Crystal & Symmetry & Case & Method & Remark & Result & experimental value \\
\hline
CdMnTe2 & Cm & neutral Te vacancy (next to 1 Cd and 3 Mn), 32-atom cell & PBEsol0 & - & computed largest E$_{g}$ near the Fermi energy 2.345 eV; computed highest occupied to lowest unoccupied eigenvalue gap 2.345 eV; total magnetization of the cell 0.000 μ_B; maximum spin magnetic moment on a single atom 4.501 μ_B & undoped CdMnTe2 (alloy, F-43m): band gap = 2.1 eV (293 K, optical absorption edge) \\
InGaAs2 & Cm & (010) surface, 10.4 Å film & r²SCAN+D3(BJ) & - & electron affinity (EA) 4.05 eV & - \\
ScHfRu$_{2}$ & P4/mmm & (110) facet, 6.8 Å film & GGA-PBE & - & electronic density of states near the Fermi level (within about 0.2 eV) 1.032 states/eV per atom & - \\
fcc Cu & - & (111) facet, 10.5 Å film & GGA-PBE & - & surface formation energy 1.33 J m-2 & Cu (Fm-3m): mean surface energy = 1.72 J/m² (polycrystal) \\
ZrVN2 & P-3m1 & neutral C interstitial, under -4.5% of biaxial strain in the (0001) plane (on the ordered crystal's own axes), 36-atom cell & LDA & - & electronic density of states near the Fermi level (within about 0.4 eV) 0.483 states/eV per atom & - \\
diamond-cubic Ge & - & - & GFN1-xTB (tight binding) & - & Poisson's ratio (Voigt–Reuss–Hill average) 0.296; longitudinal wave speed c$_{L}$ in a polycrystal 4.782 km s⁻¹; transverse sound velocity v$_{t}$ of the polycrystalline aggregate 2.573 km s⁻¹; elastic Debye temperature θ$_{D}$ 295.0 K & Poisson's ratio = 0.278 (close to -s12/s11, cube-axis value), longitudinal speed of sound = 5.41 km/s, transverse speed of sound = 3.26 km/s, Debye temperature = 360 K (diamond, mean value) \\
Sb2Te3 & - & neutral Te vacancy (6-fold site) in a sheet, under -2% of biaxial strain in its plane, 45-atom cell & HSE & - & maximum spin magnetic moment on a single atom 0.000 μ_B & - \\
B20 CoSi & - & (001) facet, 6.6 Å film & GGA-PBEsol & - & work function 4.65 eV & CoSi (P213): work function = 4.87 eV (polycrystal) \\
berndtite (SnS$_{2}$) & P$\bar{3}$m1 & 2D slab, 2 layers & HSE & - & computed smallest direct gap 2.611 eV & bulk SnS2 (CdI2 type (C6), P-3m1): smallest direct gap = 2.88 eV (direct transition, optical absorption) \\
bct Sn & I4/mmm & (100) facet, 11.9 Å film & LDA (VWN) & - & electronic density of states near the Fermi level (within about 0.4 eV) 0.624 states/eV per atom & - \\
NiCuSe$_{2}$S$_{2}$ & P2/m & (110) facet, 11.6 Å film & GGA-PBEsol & - & surface formation energy 0.30 J m-2 & - \\
TaMoS$_{2}$Te$_{2}$ & P$\bar{6}$m2 & vanadium substitutional on Ta, 1 in 4 & PBE+D3(BJ) & - & electronic density of states near the Fermi level (within about 0.4 eV) 0.520 states/eV per atom; electron spin polarization in an energy window around E$_{F}$ -8.04 %; total magnetization of the cell 1.835 μ_B; maximum spin magnetic moment on a single atom 0.909 μ_B & - \\
Ga$_{3}$Al$_{3}$N$_{2}$P$_{4}$ & Cm & - & LDA & - & bulk modulus B$_{0}$ 104 GPa & - \\
VMoGe$_{4}$ & P2$_{1}$/m & - & GGA-PBE & doubtful: it includes the strain energy of another functional's geometry & E$_{form}$ -0.08 eV/atom & - \\
β-Si$_{3}$N$_{4}$ & P6$_{3}$/m & (0001) facet, 4.4 Å film & LDA & - & electron affinity (EA) 4.91 eV & Si3N4 (amorphous): electron affinity = 2 eV \\
CdHg$_{2}$Te$_{3}$ & Imm2 & (010) facet, 13.8 Å film & PET-OMat-S+D3(BJ) (machine-learned potential) & - & surface formation energy 0.26 J m-2 & - \\
MoN & P63/mmc & neutral N vacancy, 32-atom cell & GGA-PBE & - & mean outward relaxation of the nearest neighbours around the defect -0.001 Å; greatest distance moved by any host atom 0.063 Å & - \\
Heusler LuCu$_{2}$In & Fm$\bar{3}$m & (110) facet, 6.8 Å film & PBE+D3(BJ) & doubtful: it includes the strain energy of another functional's geometry & surface formation energy 1.74 J m-2 & - \\
Sn₆TeSSe₁₀ & - & two-dimensional (2D) nanosheet & HSE06@PBE & doubtful & electron affinity (EA) 5.07 eV & - \\
L10 NiFe & P4/mmm & (101) surface, 12.1 Å film & GGA-PBE & - & electronic density of states near the Fermi level (within about 0.2 eV) 0.790 states/eV per atom; electron spin polarization in an energy window around E$_{F}$ -49.76 %; maximum spin magnetic moment on a single atom 2.767 μ_B & - \\
MoP & P-6m2 & (11-20) surface, 9.6 Å film & optB88-vdW & - & electronic density of states near the Fermi level (within about 0.2 eV) 0.887 states/eV per atom & - \\
TlSe & I4/mcm & (101) facet, 10.3 Å film & SCAN & doubtful: it includes the strain energy of another functional's geometry & surface formation energy 0.34 J m-2 & - \\
WMoSi$_{4}$ & P2$_{1}$/m & (010) facet, 6.8 Å film & GGA-PBE & - & electronic density of states near the Fermi level (within about 0.2 eV) 0.639 states/eV per atom & - \\
PdNi & C2/m & (100) facet, 17.1 Å film & LDA & - & total magnetic moment per atom 0.54 μ_B/atom & - \\